formula, space group, functional, result, expt.
monoclinic Pb2PuCl8, #12, r2SCAN+rVV10 shifted to the HSE06 gap, long-wavelength refractive index 2.01; electronic dielectric constant 4.04; index of refraction n for 589 nm light 2.11; optical birefringence (λ → ∞) 0.127; birefringence (λ = 589 nm) 0.178; direct optical absorption onset E_onset at 1 μm⁻¹ 2.30 eV, -
trigonal CeMoF6, #149, r2SCAN+U shifted to the HSE06 gap, long-wavelength refractive index 1.50; electronic dielectric constant 2.24; index of refraction n for 589 nm light 1.51; optical birefringence (λ → ∞) 0.024; birefringence (λ = 589 nm) 0.025; Abbe value 80, -
orthorhombic ordered Na0.5Li0.5CeS2, #74, r2SCAN shifted to the HSE06 gap, long-wavelength refractive index 2.12; electronic dielectric constant 4.47; index of refraction n for 589 nm light 2.20; optical birefringence (λ → ∞) 0.003; birefringence (λ = 589 nm) 0.005; direct optical absorption onset E_onset at 1 μm⁻¹ 2.65 eV, -
TbVO3, P21/c, r2SCAN+U shifted to the HSE06 gap, long-wavelength refractive index 2.16; electronic dielectric constant 4.68; index of refraction n for 589 nm light 2.25; optical birefringence (λ → ∞) 0.109; birefringence (λ = 589 nm) 0.196; Abbe value 13, -
orthorhombic Ra2BiF8, #44, r2SCAN shifted to the HSE06 gap, long-wavelength refractive index 1.78; electronic dielectric constant 3.17; index of refraction n for 589 nm light 1.84; optical birefringence (λ → ∞) 0.111; birefringence (λ = 589 nm) 0.275; direct optical absorption onset E_onset at 1 μm⁻¹ 1.58 eV, -
Ba2Ce2O5, C2/m, r2SCAN+U shifted to the HSE06 gap, long-wavelength refractive index 1.95; electronic dielectric constant 3.82; index of refraction n for 589 nm light 2.03; optical birefringence (λ → ∞) 0.027; birefringence (λ = 589 nm) 0.076; direct optical absorption onset E_onset at 1 μm⁻¹ 2.27 eV, -
monoclinic K2CeScS4, #10, r2SCAN+rVV10 shifted to the HSE06 gap, long-wavelength refractive index 2.07; electronic dielectric constant 4.29; index of refraction n for 589 nm light 2.15; optical birefringence (λ → ∞) 0.127; birefringence (λ = 589 nm) 0.161; direct optical absorption onset E_onset at 1 μm⁻¹ 2.58 eV, -
orthorhombic CaCoO(AsO4), #19, r2SCAN+U shifted to the HSE06 gap, long-wavelength refractive index 1.96; electronic dielectric constant 3.86; index of refraction n for 589 nm light 2.05; optical birefringence (λ → ∞) 0.293; birefringence (λ = 589 nm) 0.415; Abbe value 11, -
triclinic KF5, #2, r2SCAN shifted to the HSE06 gap, long-wavelength refractive index 1.69; electronic dielectric constant 2.93; index of refraction n for 589 nm light 1.76; optical birefringence (λ → ∞) 0.730; birefringence (λ = 589 nm) 0.862; Abbe value 12, -
monoclinic K2NpI2Cl4, #12, r2SCAN+rVV10 shifted to the HSE06 gap, long-wavelength refractive index 1.82; electronic dielectric constant 3.32; index of refraction n for 589 nm light 1.88; optical birefringence (λ → ∞) 0.104; birefringence (λ = 589 nm) 0.139; Abbe value 15, -
CeBr3, Cmcm, r2SCAN+rVV10 shifted to the HSE06 gap, long-wavelength refractive index 1.91; electronic dielectric constant 3.64; index of refraction n for 589 nm light 1.94; optical birefringence (λ → ∞) 0.073; birefringence (λ = 589 nm) 0.078; Abbe value 42, "CeBr3 (P63/m): refractive index = 2.12 (at 633 nm, Pfund's method)"
K2Li2SrF7, C2/m, r2SCAN shifted to the HSE06 gap, long-wavelength refractive index 2.81; index of refraction n for 589 nm light 1.33, -
mackinawite (FeS), #129, r2SCAN+rVV10 shifted to the HSE06 gap, long-wavelength refractive index 2.82; electronic dielectric constant 8.12; index of refraction n for 589 nm light 3.23; optical birefringence (λ → ∞) 0.933; birefringence (λ = 589 nm) 1.495; direct optical absorption onset E_onset at 1 μm⁻¹ 2.24 eV, -
Li3Co2Fe2O8, P-1, r2SCAN+U shifted to the HSE06 gap, long-wavelength refractive index 2.27; electronic dielectric constant 5.16; index of refraction n for 589 nm light 2.43; optical birefringence (λ → ∞) 0.134; birefringence (λ = 589 nm) 0.199; direct optical absorption onset E_onset at 1 μm⁻¹ 2.60 eV, -
tetragonal BaCoF4, #140, r2SCAN+U shifted to the HSE06 gap, long-wavelength refractive index 1.51; electronic dielectric constant 2.29; index of refraction n for 589 nm light 1.52; optical birefringence (λ → ∞) 0.015; birefringence (λ = 589 nm) 0.016; Abbe value 70, -
triclinic Ca2CoRuO6, #2, r2SCAN+U shifted to the HSE06 gap, long-wavelength refractive index 2.60; electronic dielectric constant 6.74; index of refraction n for 589 nm light 3.01; optical birefringence (λ → ∞) 0.215; birefringence (λ = 589 nm) 0.537; direct optical absorption onset E_onset at 1 μm⁻¹ 2.34 eV, -
orthorhombic Sr5TaN4F2, #38, r2SCAN shifted to the HSE06 gap, long-wavelength refractive index 2.36; electronic dielectric constant 5.57; index of refraction n for 589 nm light 1.98; optical birefringence (λ → ∞) 0.184; birefringence (λ = 589 nm) 0.669; direct optical absorption onset E_onset at 1 μm⁻¹ 1.35 eV, -
rhombohedral Rb3Tl3PuBr8, #166, r2SCAN+rVV10 shifted to the HSE06 gap, long-wavelength refractive index 1.90; electronic dielectric constant 3.62; index of refraction n for 589 nm light 1.86; optical birefringence (λ → ∞) 0.104; birefringence (λ = 589 nm) 0.120; direct optical absorption onset E_onset at 1 μm⁻¹ 1.20 eV, -
orthorhombic Ra2DyCu2CoO7, #47, r2SCAN+U shifted to the HSE06 gap, long-wavelength refractive index 2.46; electronic dielectric constant 6.08; index of refraction n for 589 nm light 3.01; optical birefringence (λ → ∞) 0.429; birefringence (λ = 589 nm) 0.948; direct optical absorption onset E_onset at 1 μm⁻¹ 2.28 eV, -
tetragonal GdYCr2O8, #119, r2SCAN+U shifted to the HSE06 gap, long-wavelength refractive index 2.15; electronic dielectric constant 4.64; index of refraction n for 589 nm light 2.44; optical birefringence (λ → ∞) 0.129; birefringence (λ = 589 nm) 0.048; direct optical absorption onset E_onset at 1 μm⁻¹ 2.43 eV, -
orthorhombic Ca5NbN4F2, #38, r2SCAN shifted to the HSE06 gap, long-wavelength refractive index 2.44; electronic dielectric constant 5.98; index of refraction n for 589 nm light 1.86; optical birefringence (λ → ∞) 0.300; birefringence (λ = 589 nm) 1.164; direct optical absorption onset E_onset at 1 μm⁻¹ 1.22 eV, -
PuHfBr6, C2/m, r2SCAN+rVV10 shifted to the HSE06 gap, long-wavelength refractive index 3.79, -
Ba3BiHf2O9, P-3m1, r2SCAN shifted to the HSE06 gap, long-wavelength refractive index 2.40; electronic dielectric constant 5.74; index of refraction n for 589 nm light 2.02; optical birefringence (λ → ∞) 0.001; birefringence (λ = 589 nm) 0.006; direct optical absorption onset E_onset at 1 μm⁻¹ 1.30 eV, -
monoclinic KCuVCl5, #15, r2SCAN+U shifted to the HSE06 gap, long-wavelength refractive index 2.11; electronic dielectric constant 4.49; index of refraction n for 589 nm light 2.25; optical birefringence (λ → ∞) 0.353; birefringence (λ = 589 nm) 0.733; direct optical absorption onset E_onset at 1 μm⁻¹ 1.71 eV, -